{"formula": "Ge1 P4 Sn1 Zn2", "sg": "I-4", "xc": "HSE06", "energy of the cheapest swap of two unlike atoms [eV]": 0.06}
{"formula": "Ir3 Y5", "sg": "P6_3/mcm", "xc": "r2SCAN", "density [g/cm³]": 9.07, "energy above competing phases [meV/atom]": 49, "cohesive energy [eV/atom]": 6.03, "states at Fermi level [per eV per atom]": 0.59}
{"formula": "wurtzite zinc monoxide", "sg": "P6_3mc", "case": "Cu_{Zn} defect", "xc": "r2SCAN, against HSE06's band edges", "defect's donor level, below the conduction-band bottom [eV]": 1.57, "defect's deepest level, from the nearer band edge [eV]": 0.95, "peak of the defect's emission [eV]": 1.21, "defect's classical barrier to capture [eV]": 0.98}
{"formula": "Cd2Sb2O7", "sg": "Imma", "case": "(011) surface", "xc": "r2SCAN", "remark": "may be polar", "surface energy [J/m2]": 1.57}
{"formula": "Ba2 La1 Nb1 O6", "sg": "C2/m", "xc": "r2SCAN", "volume [Å³/atom]": 16.2, "experiment": "volume = 15.61 Å³/atom (300 K, diffraction)"}
{"formula": "L12 GdAl3", "xc": "r2SCAN", "shear modulus [GPa]": 72, "Young's modulus [GPa]": 166}
{"formula": "La5 Pt1 Se4", "sg": "I4/mmm", "xc": "HSE06", "volume [Å³/atom]": 28.1}
{"formula": "Bi2 Ge2 La5", "sg": "Cmce", "xc": "r2SCAN+rVV10", "shear modulus [GPa]": 16, "Young's modulus [GPa]": 42}
{"formula": "Ag1 F4 La1", "sg": "P-6", "xc": "r2SCAN", "net moment [μB/atom]": 0.00}
{"formula": "Ca1 Ge1 La2 O6", "sg": "P2_1/c", "xc": "HSE06", "calculated band gap [eV]": 6.05}
{"formula": "Co5 Si3", "sg": "P6_3/mcm", "xc": "r2SCAN", "bulk modulus [GPa]": 198}
{"formula": "Cd1 O1 Sr3", "sg": "P4/mmm", "xc": "r2SCAN+rVV10", "net moment [μB/atom]": 0.00}
{"formula": "N3 Sc1 Zr2", "sg": "P-3m1", "xc": "r2SCAN+rVV10", "bulk modulus [GPa]": 250}
{"formula": "CaBeO2", "sg": "P3121", "case": "(11-22) surface", "xc": "r2SCAN", "surface energy [J/m2]": 1.46}
{"formula": "Ga2 Pt5 Zn1", "sg": "Cmmm", "xc": "r2SCAN", "volume [Å³/atom]": 14.7}
{"formula": "Ga1 N1 Zr3", "sg": "Cmcm", "case": "(130) surface", "xc": "RPBE", "adsorption energy of H by RPBE [eV]": -1.116}
{"formula": "Cu4 Dy1 Hg1", "sg": "F-43m", "xc": "r2SCAN", "volume [Å³/atom]": 15.1}
{"formula": "Cs2RuO4 (cesium ruthenate(VI))", "sg": "Pnma", "xc": "r2SCAN", "elongation of the equilibrium shape": 1.05, "flatness of the equilibrium shape": 1.1, "mean surface energy of the equilibrium shape [J/m²]": 0.23, "formation energy of a 5 nm particle [eV per atom]": -1.459}
{"formula": "Ag2 K1 S4 Sb1", "sg": "I-42m", "xc": "r2SCAN+rVV10", "calculated band gap [eV]": 0.59}
{"formula": "Al1 N7 O2 Si5 Sr1", "sg": "P1", "xc": "r2SCAN", "density [g/cm³]": 3.27, "energy above competing phases [meV/atom]": 21, "cohesive energy [eV/atom]": 5.99}
{"formula": "Ge2 In1 Sb1 Te5", "sg": "P3m1", "case": "spin-restricted", "xc": "r2SCAN+rVV10", "density [g/cm³]": 6.32, "cohesive energy [eV/atom]": 3.05, "states at Fermi level [per eV per atom]": 0.071, "experiment": "Ge2 In1 Sb1 Te5 (trigonal, P-3m1): density = 6.4356 g/cm³ (X-ray density from lattice parameters)"}
{"formula": "Na3MoO4", "sg": "P2/c", "xc": "r2SCAN+U", "remark": "the magnetic order is undecided", "largest atomic moment [μB]": 0.53, "magnetisation [T]": 0.12, "lead of parallel spins over the best other order [meV per magnetic atom]": 0.0}
{"formula": "O12 Ra4 Ru3 Zr1", "sg": "R-3m", "case": "(01-12) surface", "xc": "r2SCAN", "adsorption energy of H on an anion [eV]": -0.69}
{"formula": "Mg6GaSn2", "sg": "Immm", "xc": "RPBE", "adsorption energy of H by RPBE [eV]": -0.07}
{"formula": "KCu3Te2", "sg": "C2/m", "xc": "r2SCAN+rVV10", "elongation of the equilibrium shape": 1.15, "flatness of the equilibrium shape": 1.16, "share of the equilibrium shape on its main form of face [%]": 27, "mean surface energy of the equilibrium shape [J/m²]": 0.44, "formation energy of a 5 nm particle [eV per atom]": -0.304, "sphericity of the equilibrium shape": 0.93}
{"formula": "Ba2 Rh2 Sn1", "sg": "C2/c", "xc": "r2SCAN", "bulk modulus [GPa]": 58}
{"formula": "C1 N1 Ta4", "sg": "P-3m1", "xc": "r2SCAN", "density [g/cm³]": 15.28, "energy above competing phases [meV/atom]": 58, "cohesive energy [eV/atom]": 8.19, "states at Fermi level [per eV per atom]": 0.38}
{"formula": "B2 C1 Ce1", "sg": "R-3m", "case": "(0001) surface", "xc": "r2SCAN", "surface energy [J/m2]": 1.68}
{"formula": "Cu2 O7 Sr4", "sg": "P2_1/c", "xc": "r2SCAN+U", "elongation of the equilibrium shape": 1.21, "flatness of the equilibrium shape": 1.259, "share of the equilibrium shape on its main form of face [%]": 38, "mean surface energy of the equilibrium shape [J/m²]": 0.87, "formation energy of a 5 nm particle [eV per atom]": -2.114}
{"formula": "Li3WO4", "sg": "P2/c", "xc": "HSE06", "calculated band gap [eV]": 1.10}
{"formula": "A15 Ti3Ir", "xc": "r2SCAN", "volume [Å³/atom]": 15.7, "experiment": "volume = 15.64 Å³/atom (diffraction)"}
{"formula": "Au2 Sr1 Zn9", "sg": "I4_1/amd", "case": "(110) surface", "xc": "r2SCAN", "work function [eV]": 3.54}